Computed values

DFT-PBEsol predicts that RbZn2Sb2 in I4/mmm, #139 has an electron-phonon-coupling-weighted log-average phonon energy of 5.6 meV and an electron–phonon coupling constant times mean square phonon energy of 34 meV². r²SCAN+rVV10 predicts that KZnBi in P63/mmc, #194 has a net magnetization of 0.00 Bohr magnetons per atom. hybrid DFT (HSE06) predicts that GaTaO4 in P21212 has a calculated E_g of 4.41 eV. As measured, GaTaO4 (P2/c) has a band gap of 4.61 eV (powder, diffuse reflectance). hybrid DFT (HSE06) gives RbV2HSe2 in P4/mmm, #123 a formation energy from the elements of -1.21 eV/atom. r²SCAN+U predicts that RbFePdF6 in P42/mmc, #131 has a largest local moment of 4.01 μ_B, a magnetic polarization J of 0.00 T and a magnetic energy difference ΔE = E_other − E_FM (lowest-energy other order) of -90 meV per magnetic atom. DFT (r2SCAN) gives TlPtO3 in Fd-3m, #227 a volumetric mass density of 11.11 g/cm^3, a formation energy with respect to competing phases of 139 meV/atom and an atomization energy per atom of 3.94 eV/atom. DFT (r2SCAN) gives CuMoO4-III in P-1 a largest local moment of 0.66 μ_B, a magnetic polarization J of 0.00 T and a magnetic energy difference ΔE = E_other − E_FM (lowest-energy other order) of -18.8 meV per magnetic atom. DFT (r2SCAN) predicts that barium aluminate in R3, #146 has an average volume per atom of 15.9 Å³/atom. Measurements on BaAl2O4 (P6322) find a volume of 14.82 Å³/atom (diffraction). hybrid DFT (HSE06) gives Ra2AuSb in Fm-3m, #225 a calculated E_g of 1.11 eV. DFT (r2SCAN) gives Fe8Rh3Al in Pmmm, #47 an average volume per atom of 12.6 Å³/atom. hybrid DFT (HSE06) predicts that KZnP in P63/mmc, #194 has a net magnetization of 0.00 Bohr magnetons per atom. DFT-PBE gives PrMn2Si2 in I4/mmm, #139 an average volume per atom of 16.8 Å³/atom. As measured, it has a volume of 17.04 Å³/atom (diffraction). DFT (r2SCAN) gives Ir2As in Fm-3m (no spin) a formation energy from the elements of -0.04 eV/atom. r²SCAN+rVV10 predicts that TaI2Br3 in C2/m, #12 has an average volume per atom of 34.3 Å³/atom. DFT (r2SCAN) predicts that RbMnCl3 in Pm-3m has a largest local moment of 4.39 μ_B, a magnetic polarization J of 0.00 T and a magnetic energy difference ΔE = E_other − E_FM (lowest-energy other order) of -68 meV per magnetic atom. When RbMnCl3 (phase not stated) is measured, the ordered moment is 3.9 μB (for Mn, 4.2 K, from (100)+(003)+(101) magnetic lines, neutron diffraction). r²SCAN+rVV10 gives thallium antimony telluride in C2/m, #12 a modulus of elasticity in shear of 14.2 GPa and an elastic modulus (E) of 36.5 GPa.